Task: estimate the MACE-MPA-0 (machine-learned potential) result for TaAlCo4 [F-43m, #216].
Answer: min. optical phonon freq. at Γ (imag. as negative) 32.81 cm^-1

Task: estimate the PBE result for B20 CoSi.
Answer: min. optical phonon freq. at Γ (imag. as negative) 185.3 cm^-1

Task: estimate the MACE-MPA-0 (machine-learned potential) result for HfTi2IrSi4 [Pm, #6].
Answer: min. optical phonon freq. at Γ (imag. as negative) 44.76 cm^-1

Q: What does PBE give for ferroselite (FeSe2) (under uniaxial strain of +3% in the [001] direction, other dimensions fixed) (remark: doubtful)?
A: The min. optical phonon freq. at Γ (imag. as negative) is 143.3 cm^-1.

Task: estimate the PBEsol result for C40 CrSi2 (uniaxial strain ∥ [0001]: +2%).
Answer: min. optical phonon freq. at Γ (imag. as negative) 203.9 cm^-1

Q: What does r2SCAN+D3(BJ) give for SiH [P-3m1, #164] (biaxial ε∥ = -1%, (0001) plane)?
A: The min. optical phonon freq. at Γ (imag. as negative) is 405.4 cm^-1.

Task: estimate the rev-vdW-DF2 result for AsI3 [R-3, #148] (under 1 GPa pressure).
Answer: min. optical phonon freq. at Γ (imag. as negative) 45.78 cm^-1

Q: What does MACE-MPA-0 (machine-learned potential) give for Mn3Co2Ni7 [P2/m, #10]?
A: The min. optical phonon freq. at Γ (imag. as negative) is 108.6 cm^-1.

Task: estimate the MACE-MPA-0 (machine-learned potential) result for MnHgTe2 [P-4m2, #115] (remark: not the ground state).
Answer: min. optical phonon freq. at Γ (imag. as negative) 40.88 cm^-1

Task: estimate the r2SCAN result for L21 VCo2Al.
Answer: min. optical phonon freq. at Γ (imag. as negative) 239.6 cm^-1

Q: What does PBE give for A15 Mo3Os [Pm-3n, #223] (biaxial ε∥ = +2.4%, (001) plane)?
A: The min. optical phonon freq. at Γ (imag. as negative) is 80.80 cm^-1.

Task: estimate the GFN1-xTB (tight binding) result for Ga8As7P [P3m1, #156] (biaxial ε∥ = -2.4%, (0001) plane).
Answer: min. optical phonon freq. at Γ (imag. as negative) 25.17 cm^-1

Q: What does PET-OMat-S (machine-learned potential) give for PtNiGeSi [Pm, #6]?
A: The min. optical phonon freq. at Γ (imag. as negative) is 84.53 cm^-1.

Task: estimate the PBE result for w-BN [P63mc, #186] (under 2 GPa pressure).
Answer: min. optical phonon freq. at Γ (imag. as negative) 474.9 cm^-1, mean clamped-ion dielectric constant 4.550, directionally averaged long-wavelength refractive index 2.133 and birefringence Δn (ne − no) 0.037
Experimentally, BN (cubic, F-43m) at ambient pressure has an electronic permittivity of 4.5 (300 K). Experimentally, BN (hexagonal layered (hBN), P63/mmc) at ambient pressure has a size of the birefringence of 0.9 (single crystal, at 250 nm, optically negative, imaging spectroscopic ellipsometry). Experimentally, BN (zincblende, F-43m) at ambient pressure has a refractive index of 2.1.

Q: What does PET-OMat-S (machine-learned potential) give for Cd4HgTe5 [Imm2, #44]?
A: The min. optical phonon freq. at Γ (imag. as negative) is 22.04 cm^-1.

Task: estimate the PBEsol result for Na2Au2TeSe [P4mm, #99] (under 0.5 GPa pressure).
Answer: min. optical phonon freq. at Γ (imag. as negative) -66.16 cm^-1

Q: What does r2SCAN give for SnO2 [P42/nmc]?
A: The min. optical phonon freq. at Γ (imag. as negative) is -52.27 cm^-1, the mean clamped-ion dielectric constant is 4.749 and the directionally averaged long-wavelength refractive index is 2.179.
Measurements on SnO2 (P42/mnm) find an electronic permittivity of 4.05 (average over crystal directions) and a refractive index of 2 (at 589 nm).

Task: estimate the LDA result for 1T-NiTe2 [P-3m1] (-0.75% biaxial strain in the (10-10) plane).
Answer: min. optical phonon freq. at Γ (imag. as negative) 87.40 cm^-1

Task: estimate the PBE result for LiH2OCl [Cmcm] (+0.75% biaxial strain in the (100) plane).
Answer: min. optical phonon freq. at Γ (imag. as negative) 87.69 cm^-1

Task: estimate the r2SCAN result for pyrite-type OsS2.
Answer: min. optical phonon freq. at Γ (imag. as negative) 141.0 cm^-1

Task: estimate the PBEsol result for Li2HgSn [F-43m].
Answer: min. optical phonon freq. at Γ (imag. as negative) 108.8 cm^-1

Q: What does PBEsol give for perovskite-type RbNbO3 [Amm2]?
A: The min. optical phonon freq. at Γ (imag. as negative) is 31.07 cm^-1, the mean clamped-ion dielectric constant is 5.381 and the directionally averaged long-wavelength refractive index is 2.320.

Q: What does PET-MAD-S 1.6 (machine-learned potential) give for Cd3SbAs [Cmme]?
A: The min. optical phonon freq. at Γ (imag. as negative) is -47.45 cm^-1.

Q: What does PBEsol give for LiAlH4 [P-43m, #215] (biaxial ε∥ = +1.5%, (110) plane)?
A: The min. optical phonon freq. at Γ (imag. as negative) is 223.0 cm^-1 and the mean clamped-ion dielectric constant is 3.366.